Simulation summary

## C$_{2}$Mn$_{5}$ in C2/c, (001) plane strained biaxially by +3%
PBEsol results
lattice constant a: 11.78 Å
lattice parameter b: 4.570 Å
unit-cell parameter c: 4.783 Å
density: 7.773 g/cm3
average nearest-neighbour interatomic distance: 1.969 Å
shortest C–X distance (X in the first shell): 1.962 Å
experimental value: C2Mn5 (C2/c): a = 11.672, b = 4.586, c = 5.097 Å (298 K, neutron powder diffraction, on the paper's own axes); unstrained C2Mn5 (C2/c): density 7.36 g/cm³ (X-ray)